crystal, space group, system, method, remark, result, lab value
YCo, Cmcm, -, HSE06 hybrid DFT, -, density of states within about 0.2 eV of the Fermi level 0.474 states/eV per atom; mean Fermi velocity 4.179 10⁵ m/s, -
PtAg3Cu4, Pmm2, -, SCAN, -, density of states within about 0.2 eV of the Fermi level 0.237 states/eV per atom, -
Hf2Co2SiGe3, Amm2, -, DFT-LDA, -, density of states within about 0.2 eV of the Fermi level 0.444 states/eV per atom, -
PdCu2Zn2, R-3m, -, GGA-PBEsol, -, density of states within about 0.2 eV of the Fermi level 0.242 states/eV per atom, -
TaNbSi3C5, P3m1, -1% uniaxial strain along [1-100], HSE06 hybrid DFT, -, density of states within about 0.2 eV of the Fermi level 0.218 states/eV per atom, -
ZrTiTe4, P2/m, -1% axial strain in the [001] direction, v2-sregTM, doubtful, density of states within about 0.2 eV of the Fermi level 0.332 states/eV per atom, -
Nb6GaCo, Pm-3, -, PBEsol+SOC, -, "density of states within about 0.2 eV of the Fermi level 1.212 states/eV per atom; largest spin moment on one atom 0.467 μB; largest orbital moment on one atom, in size 0.033 μB", -
Mg3CoAu2, P4/mmm, -, LAK, -, density of states within about 0.2 eV of the Fermi level 0.398 states/eV per atom, -
Ca2LaPt2PdGe3, Amm2, fixed Ca2LaPt2PdSn3 cell, vdW-DF-cx, -, density of states within about 0.2 eV of the Fermi level 0.544 states/eV per atom, -
YFeIrSi2, I-4m2, "(001) biaxial strain, ε = +2%", optB86b-vdW, -, density of states within about 0.2 eV of the Fermi level 0.412 states/eV per atom, -
PbO2, C2/m, -, DFT-LDA, -, density of states within about 0.2 eV of the Fermi level 0.133 states/eV per atom, -
La2GdAg, I4/mmm, -, r2SCAN meta-GGA, -, density of states within about 0.2 eV of the Fermi level 1.166 states/eV per atom; spin polarisation near the Fermi level -8.31 %; largest spin moment on one atom 7.343 μB, -
Pb2HfNbO6, Fm-3m, -, HSE12s+SOC, -, density of states within about 0.2 eV of the Fermi level 0.520 states/eV per atom, -
ScPt2Ge, Cmcm, -, mBEEF, -, density of states within about 0.2 eV of the Fermi level 0.266 states/eV per atom, -
Sc4AsSb2Bi, P2/m, at 1.5 GPa, HSE06 hybrid DFT, -, density of states within about 0.2 eV of the Fermi level 0.103 states/eV per atom, -
La4Zn2Mg, R-3m, -, r2SCAN meta-GGA, -, density of states within about 0.2 eV of the Fermi level 1.077 states/eV per atom, -
L12 PdCu3, Pm-3m, -, DFT-LDA, "doubtful: the k-mesh, or the interpolation on it, may be too coarse", density of states within about 0.2 eV of the Fermi level 0.394 states/eV per atom; mean Fermi velocity 6.786 10⁵ m/s, -
Ga4S2Se3Te, Pm, -, HSE06+D3(BJ), -, density of states within about 0.2 eV of the Fermi level 0.079 states/eV per atom, -
Mg3Y2Co2, C2/m, +3% biaxial strain in the (010) plane, r2SCAN meta-GGA, -, "density of states within about 0.2 eV of the Fermi level 0.715 states/eV per atom; energy relative to the unstrained cell 6.319 meV/atom; mean in-plane stress, positive in tension 1.538 GPa", -
Ti6ZnGa, Pm-3, "(001) biaxial strain, ε = +4.5%", LDA (VWN), -, density of states within about 0.2 eV of the Fermi level 1.093 states/eV per atom, -
LaMo2Si2C, P4/mmm, -, vdW-DF2, -, density of states within about 0.2 eV of the Fermi level 0.555 states/eV per atom, -
WMo2Ni, R-3m, fixed NbMo2Ni cell, optB88-vdW, -, density of states within about 0.2 eV of the Fermi level 0.974 states/eV per atom; mean Fermi velocity 4.168 10⁵ m/s, -
Pt2In, I4/mmm, under an applied pressure of 15 GPa, WC, -, density of states within about 0.2 eV of the Fermi level 0.390 states/eV per atom; mean Fermi velocity 7.708 10⁵ m/s, -
CaYPd4Si2P2, P4mm, +3% axial strain in the [110] direction, r2SCAN meta-GGA, -, "density of states within about 0.2 eV of the Fermi level 0.394 states/eV per atom; energy relative to the unstrained cell 4.349 meV/atom; uniaxial stress, positive in tension 2.626 GPa", -
LaRu2In2B, P4/mmm, -, r2SCAN+SOC, -, density of states within about 0.2 eV of the Fermi level 0.336 states/eV per atom, -
TiAl2, P6422, -, r2SCAN meta-GGA, -, density of states within about 0.2 eV of the Fermi level 1.152 states/eV per atom, -
GeHfS2Te2, P-3m1, -, rev-vdW-DF2, -, density of states within about 0.2 eV of the Fermi level 0.310 states/eV per atom, -
CaPt2AlSi, P4/nmm, -, r2SCAN meta-GGA, -, density of states within about 0.2 eV of the Fermi level 0.535 states/eV per atom; shear modulus (Hill average) 22.49 GPa; Young's modulus (Hill average) 63.72 GPa; elastic constant C11 160.5 GPa; elastic constant C12 90.02 GPa; elastic constant C13 117.8 GPa, -
Sc4IrAg2Zn, R-3m, under an applied pressure of 12 GPa, GGA-PBEsol, -, density of states within about 0.2 eV of the Fermi level 0.718 states/eV per atom, -
AuSbO2, P63/mmc, -, GGA-PBEsol, -, density of states within about 0.2 eV of the Fermi level 0.108 states/eV per atom, -
Sc4Au3Zn, P4/mmm, -, optB88-vdW, -, density of states within about 0.2 eV of the Fermi level 0.744 states/eV per atom, -
MnRhAs, P-62m, magnetic configuration: parallel, r2SCAN meta-GGA, -, density of states within about 0.2 eV of the Fermi level 0.621 states/eV per atom; spin polarisation near the Fermi level -24.82 %; largest spin moment on one atom 3.945 μB, "MnRhAs (P-62m): ordered moment 3.55 μB (for Mn, roughly, at 6 K, by neutron diffraction)"